Calculated properties

1. Bi4O4BrCl3 (space group I4mm): PBE+D3(BJ) static εr 41.7
2. Br2Cl9ILi12 (space group C2/m): PBE hole effective mass (harmonic mean over directions) 0.794 m_e, alloy formation enthalpy from the R-3m parent compounds Li4Cl3Br and Li4Cl3I 1.155 meV atom⁻¹
3. S3Se3Sn2Ti (space group P3m1), neutral oxygen at an interstitial site, 36-atom supercell: PBE+D3(BJ) largest displacement of a host atom 0.382 Å
4. Cl2H4MnO2 (space group C2/m): TPSS highest spin moment of any atom 4.484 μ_B
5. ordered In0.2Ga0.6Al0.2Sb (space group Cm): PBE a 7.718 Å, unit-cell parameter b 4.461 Å, lattice parameter c 18.42 Å
6. Mg2AuZnSn2 (space group R3m): PBEsol a 4.507 Å, lattice parameter c 22.22 Å
7. S-phase Al2CuMg(001) surface, 3.5 Å thick film: LDA (remark: doubtful: it includes the strain energy of another functional's geometry) surface energy γ 1.64 J m⁻²
8. indium monoselenide (space group R3m), nanosheet, 3-layer stack: HSE03 computed band gap Eg 1.36 eV [experimental value: InSe (R3m): band gap = 1.47 eV (nanostructure, 5 layers, 300 K, Photoluminescence)]
9. cobalt platinum nickel silicide (Co2PtNiSi4) (space group Pm): PBEsol density of states within about 0.4 eV of the Fermi energy 0.282 states/eV per atom
10. ordered Hf0.5Zr0.5Br4 (space group P2), tellurium-for-bromine substitution (site 2 of 4), substitution level 1/32: PBE+D3(BJ) cell spin magnetic moment 1 μ_B, highest spin moment of any atom 0.392 μ_B
11. Ni2SiTeY2(11-20) surface (space group R3m), 4.3 Å thick film: PET-OMat-S+D3(BJ) (machine-learned potential) surface energy γ 1.41 J m⁻²
12. Fe-Ag compound Fe3Ag (space group Pm-3m): PBEsol E_f 0.35 eV per atom